DFT results

Calculations on barium telluride (BaTe) (#221) (-0.5% biaxial strain in the (001) plane) with DD-RSH-CAM yield a theoretical smallest direct gap of 1.724 eV.

When ZnSnAs2 (I-42d) is measured, the band gap is 0.7 eV (polycrystal, thermal gap from Arrhenius slope of high-temperature conductivity). With GW (G₀W₀@HSE06), we obtain for chalcopyrite ZnSnAs₂ (#122) a theoretical smallest direct gap of 0.774 eV.

Calculations on barium strontium oxide (Ba₃SrO₄) (#65) with DSH yield a theoretical smallest direct gap of 4.811 eV.

With r²SCAN+rVV10, we obtain for beryllium zinc selenide (Be₄ZnSe₅) (#119) a theoretical smallest direct gap of 3.026 eV.

With HISS, we obtain for Cd₃Mg₂SSe₄ (#160) a theoretical smallest direct gap of 2.401 eV and a hole mass (harmonic mean over directions) of 0.455 m_e.

Experiment gives MgCl2 (R-3m) a band gap of 9.2 eV. Calculations on alpha-MgCl₂ with rVV10 yield a theoretical smallest direct gap of 5.153 eV.

Calculations on ScBrI₂ (#11) with r2SCAN meta-GGA yield a theoretical smallest direct gap of 2.000 eV.

With r2SCAN meta-GGA, we obtain for calcium lanthanum tin oxide (CaLa₂SnO₆) (#146) (on the lattice of PbLa2SnO6) a theoretical smallest direct gap of 4.132 eV.

With r2SCAN meta-GGA, we obtain for lutetium aluminum tungsten oxide (LuAlWO₆) (#149) (on the lattice of LaAlWO6) a theoretical smallest direct gap of 3.518 eV.

Calculations on radium lead selenide (RaPbSe₂) (#166) with r²SCAN+SOC yield a theoretical smallest direct gap of 1.484 eV.

As measured, Ba3V2O8 (R-3m) has an optical gap of 4.0 eV (rhombohedral, fundamental absorption boundary, optical absorption). Calculations on Ba3V2O8 (R-3m) with PBE0 yield a theoretical smallest direct gap of 6.325 eV.

Calculations on magnesium cadmium mercury telluride (Mg₂Cd₂HgTe₅) (#160) (at 1.5 GPa) with r2SCAN meta-GGA yield a theoretical smallest direct gap of 1.005 eV.

With HSE06 hybrid DFT, we obtain for RbMgH₂F (#123) (+2.25% uniaxial strain along [110], other dimensions held) a theoretical smallest direct gap of 4.865 eV, an energy relative to the unstrained cell of 1.848 meV/atom and a uniaxial stress, positive in tension of 1.861 GPa.

With B1WC, we obtain for strontium platinum oxide (Sr₂PtO₄) (#65) a theoretical smallest direct gap of 2.683 eV.

Calculations on GeSiO4 (Cmmm) (at 6 GPa) with HSE06 hybrid DFT yield a theoretical smallest direct gap of 5.567 eV.

Calculations on Bi2Te2O7 (C2/m) (+1% uniaxial strain along [100]) with HSE06 hybrid DFT yield a theoretical smallest direct gap of 4.200 eV.